Task: estimate the GGA-PBEsol result for Mg2Mn3O8 in C2/m, monoclinic.
Answer: cell volume per atom 10.0 Å³ per atom

Q: What does GGA-PBEsol give for B4N3As in P3m1, trigonal?
A: The cell volume per atom is 7.5 Å³ per atom.

Task: estimate the optB88-vdW result for ordered InAs0.75Sb0.25 in Cm, monoclinic (uniaxially strained by +1.6% along [100], zero transverse strain).
Answer: calculated energy gap 0.00 eV

Task: estimate the DFT-LDA result for lithium metagallate in P4/mmm, tetragonal (uniaxial strain ∥ [001]: +0.8%).
Answer: cell volume per atom 8.0 Å³ per atom
In experiments on unstrained LiGaO2 (Pna21), the volume is 10.75 Å³/atom (diffraction).

Q: What does GGA-PBEsol give for PX-phase lead titanium oxide (under biaxial strain of +3% in the (001) plane, other dimensions fixed)?
A: The hole conductivity effective mass (directional harmonic mean) is 1.082 m₀, the strain energy E_s is 7.294 meV/atom and the mean in-plane normal stress in the tension-positive convention is 2.854 GPa.

Task: estimate the r²SCAN result for Ga2AlPSb2 in P3m1, trigonal (under biaxial strain of +2.25% in the (0001) plane, other dimensions fixed).
Answer: ⟨d_NN⟩ 2.543 Å, distance from antimony to the closest atom in its first coordination shell 2.648 Å and largest Sb–ligand distance in the first coordination shell 2.687 Å

Task: estimate the GGA-PBEsol result for Sn5Ge3 in Cm (+2% uniaxial strain along [010]).
Answer: calculated energy gap 0.00 eV

Task: estimate the GGA-PBEsol result for TaGe in Fm-3m (on the lattice of HfGe).
Answer: ⟨d_NN⟩ 2.690 Å and mean Ta-site bond distance (CN = 6) 2.690 Å

Task: estimate the vdW-DF-cx result for Ag2Cu3NiIn2 in R3m (at 3 GPa).
Answer: density of states within about 0.2 eV of the Fermi energy 0.331 states/eV per atom

Q: What does GGA-PBE give for PtNiSi2 in Cc, monoclinic?
A: The cell volume per atom is 13.9 Å³ per atom.

Task: estimate the GGA-PBE result for ordered Sn0.125Ge0.125Si0.75 in P-42m, tetragonal.
Answer: a 5.643 Å, cell parameter along the c axis 5.652 Å, density 3.321 g/cm³, ⟨d_NN⟩ 2.422 Å, distance from germanium to the closest atom in its first coordination shell 2.440 Å and largest Ge–ligand distance in the first coordination shell 2.440 Å

Q: What does DFT-LDA give for Sc2YAlO6 in R3, rhombohedral?
A: The conduction-band effective mass is 1.64 m₀.

Q: What does DFT-LDA give for ordered AlP0.875Sb0.125 in R3m, rhombohedral?
A: The formation energy is -0.55 eV per atom.

Task: estimate the PW91 result for wurtzite aluminium nitride (under an applied pressure of 3 GPa).
Answer: lowest ω_opt(Γ) (< 0 if imaginary) 239.0 1/cm and average ε_∞ 4.482
Experimentally, AlN (P63mc) at ambient pressure has an electronic permittivity of 4.6.

Q: What does HSE06@PBE give for R-niobia (uniaxial strain ∥ [100]: +2%)?
A: The calculated energy gap is 4.04 eV.
When unstrained Nb2O5 (phase not stated) is measured, the band gap is 3.48 eV.

Task: estimate the DFT-LDA result for TiSi2O6 in C2, monoclinic (uniaxial strain ∥ [010]: +0.8%).
Answer: calculated lowest direct bandgap 4.303 eV